First-principles data

With GGA-PBEsol, we obtain for MgCu2-type ZrW₂ (+2.4% uniaxial deformation along [111]) a lattice constant a of 7.603 Å, a density of 13.88 g/cm³, a mean distance to the nearest neighbour of 2.823 Å, a shortest distance from W to its first shell of neighbours of 2.660 Å, a longest distance from W to its first shell of neighbours of 2.716 Å and a mean transverse strain of -0.700 %. In the lab, unstrained ZrW2 (C15, Fd-3m) shows a = 7.621 Å. In the lab, unstrained ZrW2 (Cu2Mg type, Fd-3m) shows a density of 14.31 g/cm³.
Calculations on Zn₃InScO₆ (R3m, No. 160) (+2% uniaxial deformation along [112̄0]) with r²SCAN yield a lattice constant a of 3.378 Å, a lattice constant c of 41.50 Å, a density of 5.406 g/cm³, a mean distance to the nearest neighbour of 1.992 Å, a shortest distance from Zn to its first shell of neighbours of 1.936 Å and a longest distance from Zn to its first shell of neighbours of 2.055 Å.
With GGA-PBEsol, we obtain for trigonal K₂GeF₆ (-0.75% uniaxial deformation along [0001]) a lattice constant a of 5.636 Å, a lattice constant c of 4.610 Å, a density of 3.467 g/cm³, a mean distance to the nearest neighbour of 2.045 Å, a shortest distance from Ge to its first shell of neighbours of 1.820 Å and a longest distance from Ge to its first shell of neighbours of 1.820 Å. When unstrained K2GeF6 (P-3m1) is measured, a = 5.62, c = 4.65 Å (Debye-Scherrer X-ray powder diffraction) and the density is 3.32 g/cm³.
With GGA-PBEsol, we obtain for GaAl₃As₄ (Amm2, No. 38) a lattice constant a of 4.025 Å, a lattice constant b of 8.043 Å, a lattice constant c of 11.36 Å, a density of 4.067 g/cm³ and a mean distance to the nearest neighbour of 2.461 Å.